Computed values

With r2SCAN, we obtain for antiperovskite Ti$_{3}$InC (#221) a volume of 15.2 Å³ per atom.
Calculations on rorisite (CaFCl) (#129) with PBEsol yield a volume of 16.7 Å³ per atom. Measurements on it find a volume of 17.23 Å³/atom (diffraction).
With AM05, we obtain for tetragonal YGaN$_{2}$ (#115) a volume of 14.5 Å³ per atom.
With PBEsol, we obtain for RbLaS2 (#166) a volume of 29.7 Å³ per atom. When RbLaS2 (R-3m) is measured, the volume is 30.54 Å³/atom (293 K, diffraction).
With r2SCAN, we obtain for trigonal MoSi$_{2}$C$_{3}$ (#156) a volume of 11.2 Å³ per atom.
With PBEsol, we obtain for tetragonal RuIr (#123) a volume of 13.7 Å³ per atom.
With PBE, we obtain for hexagonal nickel selenide (#194) a volume of 15.5 Å³ per atom. In the lab, it shows a volume of 15.55 Å³/atom (diffraction).
Calculations on CuAu-ordered GaAlAs$_{2}$ (#115) (+1.6% strain applied along the [001] axis) with GFN1-xTB (tight binding) yield a volume of 22.9 Å³ per atom.
Calculations on hexagonal H$_{2}$CdO$_{2}$ ((0001)-plane biaxial strain: +2%) with PET-OMAD-S+D3(BJ) (machine-learned potential) yield a volume of 9.6 Å³ per atom. In the lab, unstrained H2CdO2 (Cm) shows a volume of 9.85 Å³/atom (diffraction).
Calculations on trigonal lanthanum oxyselenide (#164) with PET-OMAD-S (machine-learned potential) yield a volume of 20.4 Å³ per atom. In experiments on La2O2Se (P-3m1), the volume is 20.44 Å³/atom (diffraction).
With PBEsol, we obtain for bcc sodium a volume of 35.8 Å³ per atom. Experimentally, it has a volume of 37.71 Å³/atom (5 K, diffraction).
With PBEsol, we obtain for L12 ZrIr$_{3}$ (#221) a volume of 15.2 Å³ per atom. Measurements on it find a volume of 15.29 Å³/atom (diffraction).
With PET-OMat-S (machine-learned potential), we obtain for B2 ScRu (Pm-3m) a volume of 16.6 Å³ per atom. In experiments on it, the volume is 16.43 Å³/atom (diffraction).
Calculations on B1 niobium carbide (P = 7.5 GPa) with PET-OMAD-S (machine-learned potential) yield a volume of 10.7 Å³ per atom. Experimentally, NbC (Fm-3m) at ambient pressure has a volume of 11.16 Å³/atom (diffraction).
Calculations on trigonal GeSi$_{3}$ (#156) ((0001)-plane biaxial strain: +0.8%) with r2SCAN yield a volume of 21.0 Å³ per atom.
Calculations on tetragonal GaAlSb$_{2}$ (#115) ((001)-plane biaxial strain: +1.5%) with PET-OMat-S+D3(BJ) (machine-learned potential) yield a volume of 29.4 Å³ per atom.
With PBE, we obtain for cubic ZnCd$_{3}$O$_{4}$ (#221) a volume of 12.8 Å³ per atom.
Calculations on rhombohedral GaAlN$_{2}$ (#160) (+0.5% strain applied along the [1$\bar{1}$00] axis) with PET-OMAD-S+D3(BJ) (machine-learned potential) yield a volume of 10.8 Å³ per atom.
With rSCAN, we obtain for B1 sodium chloride a volume of 21.9 Å³ per atom. As measured, it has a volume of 22.43 Å³/atom (diffraction).
With PET-OMAD-S (machine-learned potential), we obtain for rhombohedral ZnHgSeTe (#160) a volume of 28.3 Å³ per atom.
With PBEsol, we obtain for rhombohedral CdZnSe$_{2}$ (#160) a volume of 25.2 Å³ per atom.
Calculations on B1 strontium telluride (P = 2 GPa) with PBE+D3 yield a volume of 34.9 Å³ per atom.
With vdW-DF, we obtain for hexagonal tantalum nitride (#194) a volume of 11.1 Å³ per atom. Experimentally, it has a volume of 9.89 Å³/atom (diffraction).
Calculations on cubic NaLi$_{3}$Cl$_{4}$ (#221) with PBE+D3(BJ) yield a volume of 17.6 Å³ per atom.
With PET-OMAD-S (machine-learned potential), we obtain for trigonal AgCuAl (#156) a volume of 14.6 Å³ per atom.
Calculations on zinc blende gallium arsenide ((111)-plane biaxial strain: -1.5%) with PBE yield a volume of 23.2 Å³ per atom. In the lab, unstrained GaAs (F-43m) shows a volume of 22.59 Å³/atom (diffraction).
With PET-OMAD-S (machine-learned potential), we obtain for B3 zinc oxide (P = 1.5 GPa) a volume of 11.7 Å³ per atom. In the lab, ZnO (P63mc) at ambient pressure shows a volume of 11.90 Å³/atom (298 K, diffraction).
With PET-OMAD-S (machine-learned potential), we obtain for B2 MgTl (#221) a volume of 23.5 Å³ per atom. Measurements on MgTl (Pm-3m) find a volume of 23.88 Å³/atom (diffraction).
With vdW-DF-cx, we obtain for tetragonal InAlSb$_{2}$ (#115) a volume of 32.5 Å³ per atom.
Calculations on CsCl-type ScAg with r2SCAN yield a volume of 19.9 Å³ per atom. When it is measured, the volume is 19.86 Å³/atom (diffraction).
Calculations on trigonal TiWN (#156) with PET-OMat-S (machine-learned potential) yield a volume of 12.3 Å³ per atom.
Calculations on TaRuCN (P3m1) with PBEsol yield a volume of 12.5 Å³ per atom.